CdVF4 (I41md)
functional: r²SCAN
mean atomic volume: 14 Å³ per atom

Ba₂TiTeO₆ (P4mm, #99)
functional: HSE06
mean atomic volume: 15 Å³ per atom

Cs₂NaP₇ (P1, #1)
functional: DD-r2SCANH with spin-orbit coupling
calculated energy band gap: 3.8 eV

Rb₂Au₃ (R3̄m, #166)
functional: r²SCAN
mean atomic volume: 30 Å³ per atom
measured: Rb2Au3 (Immm): volume 28.51 Å³/atom (diffraction)

CsHgCl₃ (P2₁3, #198)
functional: PBE
mean atomic volume: 49 Å³ per atom
measured: CsHgCl3 (P21/c): volume 31.11 Å³/atom (diffraction)

Cs2Co2O5 (Cmc21)
functional: r2SCAN+U
maximum local moment m_max: 2.77 μ_B
magnetization: 0.00 T
energy of the lowest non-ferromagnetic order relative to the ferromagnetic state: -446 meV per magnetic atom

CuInI2 (I4/mcm)
functional: HSE06
calculated smallest direct gap: 0.91 eV
mass density: 5.64 g/cm3
E_hull (compound itself excluded from the hull): 49 meV/atom

Cs₂PbBr₂Cl₄ (I4/mmm, #139)
functional: r2SCAN+rVV10
formation energy: -1.6 eV per atom

manganese (Im3̄m, #229)
functional: r²SCAN
maximum local moment m_max: 3.84 μ_B
magnetization: 0.00 T
magnitude of the spin polarization at the Fermi level: 0.0 %
energy of the lowest non-ferromagnetic order relative to the ferromagnetic state: -259.3 meV per magnetic atom
measured: Mn (α-Mn, I-43m): ordered moment 1.78 μB (for Mn, second of four inequivalent Mn sites)

Li₂Cu₃MgO₆ (P1̄, #2)
functional: r²SCAN
mean atomic volume: 9 Å³ per atom

RaSrHf₂O₆ (P4₂/mcm, #132)
functional: HSE06
calculated energy band gap: 5.3 eV

bismuth oxyiodide (P4/nmm, #129)
functional: PBE
formation energy: -1.0 eV per atom

LiMnRhGa (F-43m)
functional: r²SCAN
mean atomic volume: 14 Å³ per atom

CaMnH₃ (Pm3̄m, #221)
functional: r²SCAN
calculated energy band gap: 0.0 eV

Li₆NiN₃ (P2, #3)
functional: r²SCAN
formation energy: -0.3 eV per atom

AlCr₂WO₈ (Imm2, #44)
functional: PBE+U
maximum local moment m_max: 2.32 μ_B
magnetization: 0.47 T
energy of the lowest non-ferromagnetic order relative to the ferromagnetic state: 5 meV per magnetic atom